{"compound": "Cu5Te4", "space_group": "Pmm2, No. 25", "method": "r2SCAN", "square root of the Fermi-surface average of v_F² [10⁵ m/s]": 6.23, "ω_p (E ∥ a) [eV]": 4.94, "b-axis plasma frequency [eV]": 4.95, "plasma frequency ω_p along c [eV]": 0.92}
{"compound": "Cs2SnGe", "space_group": "I-4c2", "system": "temperature: 300", "method": "r2SCAN", "c-axis κ_lat at 300 K from first-principles Boltzmann transport (r²SCAN) [W m⁻¹ K⁻¹]": 0.18}
{"compound": "Mn2MgLiGeAs", "space_group": "Pmma, No. 51", "method": "r2SCAN", "V/N [Å³ per atom]": 17.5}
{"compound": "BiInSe", "space_group": "Pnma", "system": "temperature: 600, bands: hse06, carriers: electrons, doping: 19", "method": "AMSET without the carriers' screening of phonons (r2SCAN's bands fitted to HSE06's, with spin-orbit coupling)", "electron mobility at 600 K (AMSET) [cm² V⁻¹ s⁻¹]": 274, "AMSET electron mobility along the second-best axis at 600 K [cm² V⁻¹ s⁻¹]": 247, "fraction of electron scattering due to polar phonons in the pure crystal at 600 K [%]": 95, "polar optical phonon scattering rate of electrons in the pure crystal at 600 K [per ps]": 37.4, "electron drift mobility μ computed using AMSET at a carrier density of 10¹⁹ cm⁻³ and 600 K [cm² V⁻¹ s⁻¹]": 197, "electrical conductivity σ calculated with AMSET for 10¹⁹ cm⁻³ electron doping at 600 K [S/cm]": 316}
{"compound": "Be4RuFe5Si6", "space_group": "I4/mmm, No. 139", "method": "r2SCAN", "shear modulus [GPa]": 171, "Young's modulus E [GPa]": 411}
{"compound": "CaCu2O2", "space_group": "I41/amd", "system": "temperature: 600, bands: hse06, doping: 21", "method": "Boltzmann transport at a constant relaxation time (r2SCAN's bands fitted to HSE06's, with spin-orbit coupling)", "power factor S²σ at optimal electron doping at 600 K for a relaxation time of 10 fs [μW/(cm K²)]": 6.3, "peak thermoelectric power factor (PF) for electrons along the most favorable axis at 600 K with a constant relaxation time of 10 fs [μW/(cm K²)]": 7.4, "n-type PF_best/PF_worst at 600 K and the optimal doping for the best axis": 1.8, "p-type Seebeck coefficient S (CRTA, p = 10²¹ cm⁻³, T = 600 K) [uV/K]": 204, "hole conductivity effective mass at p = 10²¹ cm⁻³ and 600 K [m₀]": 5.42, "p-type Fermi surface complexity factor N_v*K* (10²¹ cm⁻³, 600 K)": 0.9}
{"compound": "ThCu2P2", "space_group": "P-3m1", "method": "r2SCAN+rVV10", "density [g cm⁻³]": 7.82, "formation energy ΔE_cp relative to the most competing phases [meV/atom]": 37, "atomization energy per atom [eV atom⁻¹]": 5.21}
{"compound": "chalcopyrite ZnGeAs2", "space_group": "I-42d", "method": "Boltzmann equation in r2SCAN", "wave-like tunneling fraction of the lattice thermal conductivity at 300 K from the Boltzmann transport equation with r2SCAN [%]": 1.23, "r2SCAN Boltzmann-transport lattice thermal conductivity anisotropy (highest/lowest direction) at 300 K": 1.04, "lattice thermal conductivity along the least conductive direction at 300 K (BTE, r2SCAN) [W m⁻¹ K⁻¹]": 19.28, "⟨Γ/ω⟩ (phonon BTE, r2SCAN, 300 K) [%]": 0.69, "r2SCAN direction-averaged lattice thermal conductivity κ_L at 300 K [W m⁻¹ K⁻¹]": 19.5, "observed": "thermal conductivity = 11 W/(m K) (300 K)"}
{"compound": "Zn4P6N12S", "space_group": "I-43m, No. 217", "method": "r2SCAN", "bulk elastic modulus [GPa]": 165}
{"compound": "GaK3Cs4As2", "space_group": "C2/m, No. 12", "method": "r2SCAN", "V/N [Å³ per atom]": 62.3}
{"compound": "ordered Mg0.2Zn0.8Te", "space_group": "I-4, No. 82", "method": "HSEsol", "formation enthalpy [eV atom⁻¹]": -0.66}
{"compound": "CuBTe2", "space_group": "I-42d", "system": "(102) surface", "method": "r2SCAN", "surface energy per unit area [J m-2]": 0.39}
{"compound": "Th2Rb7Se8", "space_group": "P-1, No. 2", "method": "r2SCAN+rVV10", "density [g cm⁻³]": 4.35, "atomization energy per atom [eV atom⁻¹]": 3.95}
{"compound": "Ni2CoFe", "space_group": "Pmmn, No. 59", "method": "r2SCAN", "density [g cm⁻³]": 8.90, "formation energy ΔE_cp relative to the most competing phases [meV/atom]": 42, "atomization energy per atom [eV atom⁻¹]": 4.76, "density of states at the Fermi level [per eV per atom]": 0.45}
{"compound": "Fe4O3F5", "space_group": "Cmcm", "method": "Boltzmann equation in r2SCAN+U", "coherence fraction κ_C/κ_L at 300 K (r2SCAN+U, BTE) [%]": 12.58, "mean fractional linewidth ⟨Γ/ω⟩ at T = 300 K from the r2SCAN+U phonon Boltzmann equation [%]": 2.33}
{"compound": "FeCa4O5", "space_group": "C2/m, No. 12", "method": "PBEsol+U", "high-frequency dielectric constant": 4.18, "lowest optical phonon frequency [cm-1]": 99, "highest Γ-point phonon frequency including LO–TO splitting [cm-1]": 582, "reciprocal effective permittivity for polarons (1/ε∞ − 1/ε0)": 0.193}